Calculated properties

crystal  space group  case  observed  method  result
Er1 I1 S1  Pmmn  -  Er1 I1 S1 (hexagonal): density 5.39 g/cm³ (X-ray density)  r2SCAN+rVV10  calculated density 5.47 g/cm³; decomposition energy ΔE$_{d}$ (compound minus competing phases) -15 meV per atom
lutetium tantalate (LuTaO$_{4}$)  C2/c  temperature: 300  -  Boltzmann equation in PET-MAD, on a structure that the potential relaxed and DFT didn't  orientationally averaged κ$_{ph}$ at T = 300 K from the BTE with MLIP force constants 5.67 W/mK; largest eigenvalue of the κ$_{l}$ tensor at 300 K (MLIP + BTE) 6.96 W/mK; min. principal κ$_{L}$ (300 K, BTE, MLIP) 3.84 W/mK; highest-to-lowest directional ratio of lattice thermal conductivity κ$_{l}$ at 300 K obtained by solving the BTE with a machine learning potential (MLP) 1.81; average isotopically pure lattice thermal conductivity at 300 K (BTE, machine-learning potential) 5.67 W/mK; average phonon linewidth as a percentage of frequency at 300 K from a BTE calculation with a machine learning potential (MLP) 2.3 %
Be1 Ni1 Si1  Pnma  no spin  -  DFT (r2SCAN)  volume 10.1 Å³ per atom
tetragonal yttrium phosphate  -  -  optical gap 8.55 eV (powder, 7 K, exciton peak in VUV luminescence excitation spectrum)  hybrid DFT (HSE06)  computed VBM–CBM gap 7.86 eV
Ba1 Cs2 H4  P4$_{2}$/ncm  -  -  DFT (r2SCAN)  ε$_{elec}$ from r2SCAN 2.93
La1 P12 Ru4  Im$\bar{3}$  -  -  DFT (r2SCAN)  α$_{V}$/3 at 300 K (r2SCAN, full QHA) 6.9 10⁻⁶/K; r2SCAN phonon-mode CTE compensation ratio −α$_{neg}$/α$_{pos}$ at 300 K 0.0 %
Li3 Mg1 Sn4  P4/mmm  -  -  linear response in r2SCAN  EPC constant λ calculated with r2SCAN 0.54
Co1 Ge1 H1 La1  P4/nmm  -  -  DFT (r2SCAN)  largest atom-resolved magnetic moment 1.12 μ_B; saturation magnetic polarisation J$_{s}$ 0.00 T; absolute DOS spin polarization at E$_{F}$ 0.0 %; energy of the lowest non-ferromagnetic order relative to the ferromagnetic state -53 meV per magnetic atom
Ca1 Pb3 Te4  Pm$\bar{3}$m  -  -  PBEsol, Reuss's bound at 300 K  PBEsol Reuss bulk modulus K$_{R}$ at 300 K 42 GPa
H7 Rb1 Rh2  Cmmm  -  -  r2SCAN+rVV10  volume 9.1 Å³ per atom
Na1 O6 W2  P4/m  -  -  DFT (r2SCAN)  volume 12.7 Å³ per atom
NaTaXe2Cl6  Fm-3m  -  -  DD-r2SCANH with spin-orbit coupling  computed VBM–CBM gap 4.88 eV
SrB2O4  Pbcn  -  -  DFT (r2SCAN)  high-frequency relative permittivity 2.67
K2 Nb1 P2  Ibam  -  -  r2SCAN+rVV10  enthalpy of formation -0.66 eV atom⁻¹
Cs2 H6 Pt1  Fm$\bar{3}$m  -  -  the Bethe-Salpeter equation (on r2SCAN's bands)  total oscillator strength of the lowest bright exciton 4.73 per nm³; exciton singlet–triplet splitting 688.5 meV; BSE binding energy of the lowest singlet exciton 1.289 eV; E(first bright exciton) − E(S$_{1}$) 407 meV
Mo1 O6 Rb1 V1  Cc  -  -  DFT (r2SCAN)  high-frequency relative permittivity 4.60; frequency of the lowest-lying optical mode 51 1/cm; max. Gamma-point phonon frequency (incl. LO/TO splitting) 969 1/cm; highest principal index of refraction 2.23; maximum principal value of the molybdenum Born effective charge tensor 10.02 e